At the DFT (PBEsol) level, tetragonal MgPd₂Ag in P4/mmm shows a mean density of states in a window of roughly ±0.2 eV centred on EF of 0.230 states/eV per atom, an average vF of 8.284 10⁵ m/s, an arithmetic mean of the Voigt and Reuss shear moduli of 32.18 GPa, a polycrystalline Young's modulus (Hill) of 89.09 GPa, a C11 of 132.2 GPa and a C12 of 123.0 GPa. According to Stillinger-Weber (force field), monoclinic CdZn₃Hg₂S₅Se in Cm (ε_biax = +2.4% in the (001) plane) (remark: without LO-TO splitting) has a highest optical phonon frequency at Γ of 442 cm^-1. At the PET-OMAD-S (machine-learned potential) level, YPt2Cu in I4/mmm shows a C44 of 55.46 GPa, a Poisson's ratio νH in the Hill approximation of 0.367, an aggregate compressional wave velocity VP of 3.922 km/s, an isotropic aggregate VS of 1.798 km/s and a Debye temperature derived from elastic moduli of 237.0 K. According to SCAN, orthorhombic Zr₂CuAl in Pmmm has a mean density of states in a window of roughly ±0.2 eV centred on EF of 0.662 states/eV per atom and an average vF of 4.729 10⁵ m/s. At the r2SCAN meta-GGA level, antiperovskite Sc3AlC in Pm-3m shows a volume per atom of 18 Å³/atom. According to HSE06 hybrid DFT, tetragonal TaRu₃Ge₂ in P4/mmm (+1.6% uniaxial deformation along [001]) has a calculated E_gap of 0.0 eV. According to DFT (PBEsol), KNa2BiBr6 in R3 (+1.6% biaxial strain in the (0001) plane, other dimensions held) (remark: without LO-TO splitting) has a highest optical phonon frequency at Γ of 159 cm^-1. According to HSE06 hybrid DFT, tetragonal CaAu₄ZnIn in I4̄m2 has a lowest zone-centre optic mode frequency (negative when imaginary) of 24.04 cm^-1. According to r2SCAN meta-GGA, tetragonal GaAs in P4₂/mnm (ε_biax = +1.2% in the (001) plane) has a calculated E_gap of 0.9 eV. When unstrained GaAs (zincblende, F-43m) is measured, the band gap is 1.42 eV (300 K, spectroscopic ellipsometry). At the MS0 level, rhombohedral CdZn₃STe₃ in R3m shows a formation energy from the elements of -0.5 eV per atom. According to DFT-LDA, Mn3Ni in Pm-3m (remark: doubtful) has a calculated E_gap of 0.0 eV. At the MACE-MPA-0+D3(BJ) (machine-learned potential) level, tetragonal CeNI in P4/nmm (remark: without LO-TO splitting) shows a highest optical phonon frequency at Γ of 481 cm^-1.